Calculated properties

Calculations on LaBi₂O₄Cl in P4/mmm, #123 with HSE06 hybrid DFT yield a computed band gap of 2.23 eV. Experimentally, LaBi2O4Cl (P21/c) has a band gap of 2.79 eV (powder, optical absorption edge).
Calculations on Mn₂RuGaN in P4/mmm, #123 with r2SCAN-L yield a density of states within about 0.2 eV of the Fermi level of 0.708 states/eV per atom, a spin polarisation near the Fermi level of -4.51 % and a largest spin moment on one atom of 1.618 μB.
With PBEsol+DMFT, we obtain for C₁₂H₃₆Br₂P₄Tc in I4̄2m, #121 (at 2 GPa) a largest lasting moment of a d shell in the paramagnet of 0.920 μB and a largest instantaneous moment of a d shell of 1.592 μB.
Calculations on PtTeSe in Pmn2₁, #31 with GGA-PBEsol yield a volume of 22.8 Å³ per atom.